formula & space group & case & theory & volume [Å³ per atom] & experiment \\
\hline
BiNbO$_{6}$Pb$_{2}$ & Pmm2 & - & MACE-MPA-0 (machine-learned potential) & 18 & - \\
O$_{3}$PbZr$_{2}$ & P$\bar{6}$m2 & - & GGA-PBEsol & 14 & - \\
Ga2AlNAs2 & P3m1 & - & WC & 19 & - \\
LiS$_{3}$Sn & P4mm & - & GGA-PBEsol & 24 & - \\
lutetium orthotantalate & P$\bar{4}$m2 & - & PET-MAD-S 1.6 (machine-learned potential) & 11 & LuTaO4 (P2/c): volume 11.92 Å³/atom (diffraction) \\
Co$_{3}$Cu$_{4}$Ni & C2 & (100) in-plane biaxial strain of +1% & MACE-MPA-0 (machine-learned potential) & 12 & - \\
Hf$_{2}$N$_{3}$Zr$_{2}$ & R3m & (0001) in-plane biaxial strain of +0.8% & GGA-PBE & 14 & - \\
griceite (lithium fluoride) & - & - & PET-MAD-S 1.6 (machine-learned potential) & 8 & volume 8.17 Å³/atom (diffraction) \\